Calculated properties

hexagonal intermetallic WPt3 (space group P63/mmc) | RPA@r2SCAN | energy of formation: -0.23 eV/atom
trigonal intermetallic Ru7RhNi2 (space group P3m1) | HSE06 | density of states within about 0.2 eV of the Fermi level: 0.702 states/eV per atom
Ba3WN3 (space group Cmcm) | LDA | density of states within about 0.4 eV of the Fermi level: 0.384 states/eV per atom
monoclinic Zr4Ni4Si3Ge (space group Pm) | HSE06 | theoretical band gap: 0.00 eV
tetragonal silver copper aluminum sulfide (AgCuAl2S4) (space group I-42m), under 15 GPa | r2SCAN | hole mass (harmonic mean over directions): 0.630 m_e
triclinic PdS6Br2 (space group P-1) | r2SCAN+rVV10 | bulk modulus: 22 GPa
B-type Sc2O3 | PET-OMat-S (machine-learned potential) | volume: 11.4 Å³/atom; vs lab value: Sc2O3 (Ia-3): volume 11.80 Å³/atom (diffraction)
Cu2In2Te3S (space group C2), +0.8% uniaxial strain along [001] | HSE06 | volume: 28.1 Å³/atom